{"compound": "PtNi2", "space_group": "P2/m", "system": "+1% biaxial strain in the (001) plane", "method": "PBEsol", "distance from nickel to the furthest atom in its first coordination sphere [Å]": 2.748, "strain along the (001) plane normal [%]": -0.704}
{"compound": "α-trigermanium tetranitride", "system": "(10-10) in-plane biaxial strain of +2%", "method": "PBEsol", "conduction-band effective mass [mₑ]": 0.24}
{"compound": "monoclinic GaAl2BAs4", "space_group": "No. 6", "method": "PBE", "harmonic average of the effective mass of holes over crystal directions [mₑ]": 0.195}
{"compound": "monoclinic Ge3SiO8", "space_group": "No. 10", "system": "+1.6% uniaxial strain parallel to [001]", "method": "PBE", "strain energy per atom [meV per atom]": 1.266, "axial stress under uniaxial loading (tensile positive) [GPa]": 3.150}
{"compound": "LaCuTi2O6", "space_group": "P4/mmm", "method": "MACE-MPA-0 (machine-learned potential)", "elastic modulus C44 [GPa]": 27.04}
{"compound": "orthorhombic Zr4CN3", "space_group": "No. 65", "system": "-1% uniaxial strain parallel to [001]", "method": "SCAN", "theoretical band gap Eg [eV]": 0.0}
{"compound": "fcc palladium", "method": "PBE", "elastic modulus C44 [GPa]": 63.71, "ν_VRH": 0.382, "longitudinal sound speed in the polycrystalline material [km s⁻¹]": 4.425, "transverse acoustic velocity vT in polycrystalline form [km s⁻¹]": 1.937, "θD from elastic constants [K]": 262.2, "expt.": "C44 71.37 GPa (single crystal, 293 K, ultrasonic), Poisson's ratio 0.3893 (cubic, 298 K), longitudinal speed of sound 4540 m/s, or 4.54 km/s (fcc, 293 K), transverse speed of sound 2.005 km/s (cubic, 0 K), Debye temperature 275 K (fcc, calorimetric, approximate)"}
{"compound": "rhombohedral La4Zr3O12", "space_group": "No. 148", "method": "SCAN", "conduction-band effective mass [mₑ]": 1.88}
{"compound": "ZnSiN2", "space_group": "P3m1", "method": "AM05", "lowest zone-center optical phonon frequency (negative if imaginary) [1/cm]": 165.1}
{"compound": "Pb2TiSnO6", "space_group": "P4mm", "system": "+2% biaxial strain in the (001) plane", "method": "MACE-MPA-0 (machine-learned potential)", "strain energy per atom [meV per atom]": 5.464, "⟨σ∥⟩ (tension positive) [GPa]": 3.484}
{"compound": "Al2AsSb", "space_group": "R3m", "method": "PET-OMat-S+D3(BJ) (machine-learned potential)", "Voigt–Reuss–Hill shear modulus [GPa]": 31.60, "E_VRH [GPa]": 80.87, "elastic modulus C11 [GPa]": 107.4, "elastic modulus C12 [GPa]": 38.52, "elastic modulus C13 [GPa]": 34.63, "elastic modulus C33 [GPa]": 120.2}
{"compound": "rhombohedral PbBi2SnO6", "space_group": "No. 146", "method": "LDA", "formation energy from the elements [eV/atom]": -1.6}
{"compound": "tetragonal Fe2SSe", "space_group": "No. 99", "method": "rev-vdW-DF2", "a [Å]": 3.615, "lattice parameter c [Å]": 5.205, "ρ_calc [g/cm^3]": 5.436, "mean distance to the closest neighbouring atom [Å]": 2.194}
{"compound": "Zn4GeSiO8", "space_group": "I-4", "method": "MACE-MPA-0 (machine-learned potential)", "lowest zone-center optical phonon frequency (negative if imaginary) [1/cm]": 92.81}
{"compound": "monoclinic RhPt2Pd2Au3", "space_group": "No. 10", "system": "under biaxial strain of -3% in the (001) plane, other dimensions fixed", "method": "LDA", "remark": "doubtful", "largest local spin magnetic moment μ_spin [μB]": 0.000}
{"compound": "rhombohedral MgZnO2", "space_group": "No. 166", "system": "(0001) in-plane biaxial strain of +2.25%", "method": "PBE", "volume [Å3/atom]": 10}
{"compound": "theta-Al2O3", "space_group": "C2/m", "system": "+2.25% shear strain between [001] and [010]", "method": "PBE", "remark": "without LO-TO splitting", "top zone-centre optical mode [1/cm]": 803, "expt.": "unstrained Al2O3 (corundum, R-3c): highest zone-centre phonon 751 cm⁻¹ (ceramic, Raman backscattering)"}
{"compound": "orthorhombic Al3SbAs2", "space_group": "No. 44", "method": "revPBE", "formation energy from the elements [eV/atom]": -0.4}
{"compound": "trigonal Hg2Mg4Se3Te3", "space_group": "No. 156", "method": "r2SCAN+D3(BJ)", "lowest zone-center optical phonon frequency (negative if imaginary) [1/cm]": 16.63}
{"compound": "zinc-blende GaN", "space_group": "F-43m", "system": "+2.4% biaxial strain in the (001) plane, other dimensions held", "method": "GW (G0W0@PBE)", "theoretical direct band gap [eV]": 2.448, "expt.": "unstrained GaN (zincblende, F-43m): band gap 3.3 eV (0 K, direct)"}
{"compound": "cubic ScIn3N4", "space_group": "No. 221", "method": "LDA", "remark": "without LO-TO splitting", "top zone-centre optical mode [1/cm]": 502}
{"compound": "CuPt-ordered InGaSb2", "space_group": "R3m", "system": "+2% uniaxial strain along [11-20]", "method": "PBE", "remark": "doubtful: it includes the strain energy of another functional's geometry", "strain energy per atom [meV per atom]": -1.740}
{"compound": "monoclinic CoCu3Al8", "space_group": "No. 5", "system": "(001) in-plane biaxial strain of +1.5%", "method": "PET-MAD-S 1.6 (machine-learned potential)", "volume [Å3/atom]": 14}
{"compound": "tetragonal NbNi9Ga2", "space_group": "No. 123", "system": "under biaxial strain of +2% in the (001) plane, other dimensions fixed", "method": "PET-OMat-S (machine-learned potential)", "strain energy per atom [meV per atom]": 11.60, "⟨σ∥⟩ (tension positive) [GPa]": 7.458}